* SnSO4 (Pnma), at 9 GPa: rVV10 lattice parameter a 8.156 Å, b-axis lattice constant 5.235 Å, c-axis length 6.730 Å, density ρ 4.964 g/cm³, average nearest-neighbour interatomic distance 1.660 Å, minimum first-shell coordination distance d_min of O 1.477 Å [experiment: SnSO4 (Pnma): a = 8.799, b = 5.319, c = 7.115 Å (diffraction, on the paper's own axes); SnSO4 (orthorhombic, Pnma) at ambient pressure: density = 4.15 g/cm³ (298 K)]
* AsGa4P2Sb (Pmm2): GGA-PBE lattice parameter a 4.059 Å, b-axis lattice constant 8.123 Å, c-axis length 5.735 Å, density ρ 4.720 g/cm³, average nearest-neighbour interatomic distance 2.455 Å, minimum first-shell coordination distance d_min of P 2.426 Å
* Ta2NbSi6 (C222), +3% biaxial strain in the (001) plane: r²SCAN lattice parameter a 4.929 Å, b-axis lattice constant 8.539 Å, c-axis length 6.501 Å, density ρ 7.566 g/cm³, average nearest-neighbour interatomic distance 2.570 Å, minimum first-shell coordination distance d_min of Ta 2.613 Å
* NbO10TaV2 (Amm2), +1% biaxial strain in the (001) plane: GGA-PBE lattice parameter a 7.033 Å, b-axis lattice constant 7.060 Å, c-axis length 9.083 Å, density ρ 3.945 g/cm³, average nearest-neighbour interatomic distance 1.778 Å, minimum first-shell coordination distance d_min of O 1.711 Å
* AlNbO6Sr2 (P4/mmm): GGA-PBEsol lattice parameter a 3.921 Å, c-axis length 7.776 Å, density ρ 5.433 g/cm³, average nearest-neighbour interatomic distance 2.078 Å
* CuO6Pb2Te (I4/m), +2% biaxial strain in the (001) plane: r²SCAN lattice parameter a 5.518 Å, c-axis length 8.591 Å, density ρ 8.907 g/cm³, average nearest-neighbour interatomic distance 2.094 Å, minimum first-shell coordination distance d_min of O 1.920 Å, maximum first-shell bond length around oxygen 2.011 Å
* CrFe2Hf (P4/mmm), -3.6% uniaxial strain along [001]: GGA-PBEsol lattice parameter a 2.836 Å, c-axis length 6.231 Å, density ρ 11.33 g/cm³, average nearest-neighbour interatomic distance 2.462 Å, minimum first-shell coordination distance d_min of Hf 2.726 Å, maximum first-shell bond length around hafnium 2.836 Å
* AsCdIZn (P3m1): PBE+D3(BJ) lattice parameter a 4.220 Å, c-axis length 7.573 Å, density ρ 5.397 g/cm³, average nearest-neighbour interatomic distance 2.598 Å
* Ba2BiMn2Sb3 (I4mm), -3% biaxial strain in the (001) plane: GGA-PBE lattice parameter a 4.357 Å, c-axis length 25.49 Å, density ρ 6.582 g/cm³, average nearest-neighbour interatomic distance 3.031 Å, minimum first-shell coordination distance d_min of Sb 2.719 Å, maximum first-shell bond length around antimony 3.577 Å
* InRbS2 (I-42d), at 1.5 GPa: GGA-PBEsol lattice parameter a 7.334 Å, c-axis length 8.263 Å, density ρ 3.952 g/cm³, average nearest-neighbour interatomic distance 2.638 Å, minimum first-shell coordination distance d_min of In 2.451 Å, maximum first-shell bond length around indium 2.451 Å
* Se3TaTeW (P3m1), +2% uniaxial strain along [1-100]: rev-vdW-DF2 lattice parameter a 3.473 Å, c-axis length 13.26 Å, density ρ 8.860 g/cm³, average nearest-neighbour interatomic distance 2.609 Å, minimum first-shell coordination distance d_min of Se 2.570 Å, maximum first-shell bond length around selenium 2.599 Å
* orthorhombic B2Ru, +1% uniaxial strain along [001]: r²SCAN lattice parameter a 2.866 Å, b-axis lattice constant 4.631 Å, c-axis length 4.077 Å, density ρ 7.530 g/cm³, average nearest-neighbour interatomic distance 1.932 Å, minimum first-shell coordination distance d_min of Ru 2.168 Å [experiment: B2Ru (Pmmn): a = 2.866 Å (powder XRD, on the paper's own axes); unstrained B2Ru (Pmmn): density = 7.567 g/cm³ (X-ray)]
* C2SiSn (P3m1), P3m1 order with 25% unlike pairs: GGA-PBEsol lattice parameter a 3.322 Å, c-axis length 10.93 Å, density ρ 5.430 g/cm³, average nearest-neighbour interatomic distance 1.974 Å
* Ca3Mn4NdO12 (Pm): PBE+U lattice parameter a 5.357 Å, b-axis lattice constant 7.685 Å, c-axis length 5.431 Å, β (conventional cell) 90.00 degrees
* YScAlN3 (I4mm), at 9 GPa: GGA-PBE lattice parameter a 3.215 Å, c-axis length 13.28 Å, density ρ 4.909 g/cm³, average nearest-neighbour interatomic distance 2.056 Å, minimum first-shell coordination distance d_min of Y 2.258 Å, maximum first-shell bond length around yttrium 2.388 Å
* Al3PAsSb (P3m1), -2% uniaxial strain along [11-20]: GGA-PBE lattice parameter a 4.111 Å, c-axis length 10.14 Å, density ρ 3.498 g/cm³, average nearest-neighbour interatomic distance 2.465 Å, minimum first-shell coordination distance d_min of Sb 2.592 Å, maximum first-shell bond length around antimony 2.676 Å